Calculated properties

Crystal; Space group; Case; Method; Remark; Result; experiment
AlBP2; R3m; +2% uniaxial strain along [11-20], other dimensions held; DFT-PBEsol; -; "mean distance to the closest neighbouring atom 2.082 Å; shortest B nearest-neighbour distance 1.971 Å; distance from boron to the furthest atom in its first coordination sphere 2.144 Å"; -
CaMg2Bi2; P-3m1; -; DFT-PBEsol; -; "harmonic mean of the directional hole effective masses 0.093 mₑ; GH 24.00 GPa; VRH-averaged elastic modulus E 59.54 GPa; elastic constant C11 72.57 GPa; elastic constant C12 26.29 GPa"; hole mass 0.46 m_e (single crystal, density-of-states mass from room-temperature Seebeck and Hall data)
MoTaW2; P4/mmm; -; DFT-PBEsol; -; resistivity ρ at 300 K 4 uOhm cm; -
rock-salt SrS; Fm-3m; -; DFT (LDA); -; electron effective mass 0.38 mₑ; -
ZnAl2Se4; I-4; on the lattice of CdAl2Se4; DFT-PBEsol; -; B0 30 GPa; ZnAl2Se4 (defect chalcopyrite, I-4): bulk modulus 43.7 GPa (second-order Birch-Murnaghan fit, high-pressure X-ray diffraction)
Rb4BrF3; Pm-3m; -; DFT-PBEsol; -; "volumetric mass density 3.488 g/cm^3; mean distance to the closest neighbouring atom 3.054 Å; a-axis length 6.109 Å; mean interatomic distance between fluorine and its 6 nearest neighbouring atoms 3.054 Å; mean interatomic distance between bromine and its 6 nearest neighbouring atoms 3.054 Å"; -
fcc Cu; -; -; DFT-PBEsol; -; cell volume per atom 11 Å3/atom; volume 11.58 Å³/atom (diffraction)
kotulskite (PdTe); P63/mmc; -; PET-MAD-S 1.6 (machine-learned potential); -; cell volume per atom 22 Å3/atom; volume 21.17 Å³/atom (diffraction)
rock-salt RbBr; Fm-3m; at 3 GPa; DFT-PBEsol; doubtful; "average linear CTE at 300 K 17.63 ppm/°C; Gruneisen gamma at 300 K 1.270"; "RbBr (NaCl type, Fm-3m) at ambient pressure: linear thermal expansion coefficient 38 10⁻⁶/K; RbBr (rock-salt, Fm-3m) at ambient pressure: Grüneisen parameter 1.45 (single crystal, 270 K, from measured expansion, with interpolated compressibility)"
NaCl-type SrSe; -; at 8 GPa; DFT-PBEsol; -; computed band gap 1.7 eV; SrSe (NaCl type, Fm-3m) at ambient pressure: band gap 3.81 eV (single crystal, 2 K, indirect, X conduction band to Gamma valence band)
magnesite (MgCO3); R-3c; -; DFT-PBEsol; -; computed band gap 5.0 eV; -
Au; Fm-3m; +2% biaxial strain in the (001) plane, other dimensions held; DFT-r2SCAN; -; "mean density of states in a window of roughly ±0.2 eV centred on EF 0.277 states/eV per atom; avg. Fermi velocity vF 14.11 10⁵ m/s; Drude plasma energy ħω_p averaged over directions 8.953 eV; ħω_p,ab 8.952 eV; ħω_p,c 8.956 eV; orientationally averaged ρλ figure of merit 8.739 10⁻¹⁶ Ω m²"; unstrained Au (Fm-3m): plasma energy 9.03 eV, plasma energy 9 eV, plasma energy 9 eV (Drude, interband term separate)
L12 Pd3Sn; Pm-3m; -; DFT-PBEsol; -; "a-axis length 3.975 Å; volumetric mass density 11.58 g/cm^3; mean distance to the closest neighbouring atom 2.810 Å"; a = 3.97 Å (cubic (fcc))
SrSn3Te4; Pm-3m; -; PET-OMAD-S (machine-learned potential); -; "GH 21.33 GPa; VRH-averaged elastic modulus E 54.67 GPa; maximum zone-centre vibrational frequency of the computational cell 159.4 1/cm; ΔE_mix vs. Fm-3m SnTe and Fm-3m SrTe 21.99 meV per atom; VRH Poisson's ratio 0.281; longitudinal wave velocity of the polycrystalline aggregate 3.392 km/s"; -
AuCu3-type YIn3; -; +1% biaxial strain in the (001) plane; DFT (LDA); -; cell volume per atom 23 Å3/atom; unstrained YIn3 (Pm-3m): volume 24.33 Å³/atom (diffraction)
B1 LiCl; -; +1.2% biaxial strain in the (001) plane; DFT-PBEsol; -; "energy relative to the unstrained structure 0.797 meV per atom; average in-plane stress (σxx + σyy)/2 (tensile > 0) 0.791 GPa"; -
SiSn; P-6m2; +0.75% biaxial strain in the (0001) plane; MS2; -; "energy relative to the unstrained structure 1.471 meV per atom; average in-plane stress (σxx + σyy)/2 (tensile > 0) 1.159 GPa"; -
TaN; P63/mmc; -; DFT-PBEsol; -; formation energy -1.1 eV/atom; TaN (phase not stated): formation enthalpy -58.2 kcal/mol (298 K)
CuAu-ordered Ga2PAs; P-4m2; +0.75% biaxial strain in the (001) plane; DFT-r2SCAN; -; cell volume per atom 22 Å3/atom; -
MgGeN2; R-3m; +1.6% uniaxial strain along [0001], other dimensions held; PET-OMAD-S (machine-learned potential); -; "energy relative to the unstrained structure 3.329 meV per atom; σ_uniaxial (tensile > 0) 7.031 GPa"; -
Li2ZrN2; P-3m1; +1% uniaxial strain along [11-20]; PET-OMat-S (machine-learned potential); -; "energy relative to the unstrained structure 1.015 meV per atom; σ_uniaxial (tensile > 0) 3.152 GPa"; -
Ag; Fm-3m; -; DFT-PBEsol; -; "electron-phonon coupling strength λ 0.121; conduction-electron mean free path at 300 K 52.68 nm"; electron–phonon coupling constant 0.13 (recommended thermodynamic lambda)
L10 TiGa; -; -; DFT-PBEsol; -; "mean density of states in a window of roughly ±0.2 eV centred on EF 0.700 states/eV per atom; avg. Fermi velocity vF 4.233 10⁵ m/s; GH 75.15 GPa; VRH-averaged elastic modulus E 188.6 GPa; elastic constant C11 210.9 GPa; elastic constant C12 73.11 GPa"; -
tetragonal HfH2; -; -; DFT-PBEsol; -; "a-axis length 3.463 Å; lattice constant c 4.220 Å; volumetric mass density 11.84 g/cm^3; mean distance to the closest neighbouring atom 2.028 Å"; a = 3.461, c = 4.395 Å (diffraction), density 11.4 g/cm³ (tetragonal, 298 K)
hexagonal ZnSe; -; -; HSE06+D3(BJ); -; computed smallest valence-to-conduction band gap at the same k-point 2.491 eV; band gap 2.8 eV (wurtzite)
rock-salt TaC; Fm-3m; at 6 GPa; DFT-PBE; -; "mean density of states in a window of roughly ±0.2 eV centred on EF 0.309 states/eV per atom; avg. Fermi velocity vF 9.813 10⁵ m/s"; -
MgZn2O3; I-4m2; +3% uniaxial strain along [001]; GLLB-SC; -; harmonic mean of the directional hole effective masses 0.869 mₑ; -
rock-salt ScAs; Fm-3m; -; DFT-PBE; -; mean density of states in a window of roughly ±0.2 eV centred on EF 0.133 states/eV per atom; -
B3N2P; I-4m2; -; PBEsol on HSE06 bands + spin-orbit coupling; -; μh (strain-plane average, 300 K) 98.69 cm²/(V s); -
VMoC; P3m1; -; DFT-r2SCAN; -; "orientationally averaged ρλ figure of merit 9.439 10⁻¹⁶ Ω m²; ρλ figure of merit for basal-plane transport 10.36 10⁻¹⁶ Ω m²; out-of-plane (c-axis) ρλ product 8.010 10⁻¹⁶ Ω m²; VRH Poisson's ratio 0.254; longitudinal wave velocity of the polycrystalline aggregate 7.818 km/s; polycrystalline transverse sound velocity 4.487 km/s"; -
3C-SiC; -; -0.8% uniaxial strain along [110]; DFT-PBEsol; -; computed band gap 1.2 eV; unstrained SiC (cubic, F-43m): band gap 2.39 eV (300 K)
rock-salt YS; -; -; DFT-r2SCAN; -; "electron-phonon coupling strength λ 0.752; conduction-electron mean free path at 300 K 4.025 nm"; -